The (010) surface of Be₃ZnO₄ (Amm2) (6.8 Å thick layer) was studied in LDA, where its calculated smallest direct gap equals 0.434 eV. Within PBE, ZrSnS₄ (Imma) is found to have a calculated smallest direct gap of 0.411 eV. The (100) surface of Hg₂MgSTe₂ (Imm2) (4.5 Å thick layer) was studied in HSE06, where its calculated smallest direct gap equals 1.842 eV. Within PBE, a sheet of CdI2-type PtSe₂ (2 layers thick) is found to have a calculated smallest direct gap of 0.818 eV. The (11-20) surface of GaTaC₂ (R3m) (8.6 Å thick layer) was studied in PBE0@PBE, where its calculated smallest direct gap equals 2.126 eV. In the lab, Al0.5In0.5N (alloy, wurtzite, P63mc) shows an optical gap of 2.56 eV (film, sputtered on sapphire, degenerate n-type 10^20-10^21 cm-3, Burstein-Moss shifted). The (110) surface of InAlN₂ (I-42d) (6.6 Å thick layer) was studied in LDA, where its calculated smallest direct gap equals 1.303 eV. Within HSE06, the (11-20) surface of K4BePAs (R3m) (11.3 Å film) is found to have a calculated smallest direct gap of 1.095 eV. Within PBE, a (110) film of HgTe (thickness ≈ 7 Å, S substituted for the outermost Te) is found to have a calculated smallest direct gap of 0.322 eV. The (010) surface of CaTi2O5 (Pmmn) (17.6 Å film) was studied in HSEsol, where its calculated smallest direct gap equals 4.858 eV. When GaSe (P63mc) is measured, the band gap is 2.3 eV (film, 3 layers, 77 K, scanning tunnelling spectroscopy). Within HSE06@PBE, a sheet of 4H-GaSe (1-layer-thick film) is found to have a calculated smallest direct gap of 2.999 eV. When bulk BiSbSe2Te (tetradymite solid solution, R-3m) is measured, the band gap is 0.3 eV (77 K, scanning tunneling spectroscopy). Within HSE06@PBE, a sheet of BiSbSe2Te (R3m) (2 layers) is found to have a calculated smallest direct gap of 0.753 eV. Within HSE06@PBE, CdHgBeTe3 (P3m1) is found to have a calculated smallest direct gap of 1.067 eV.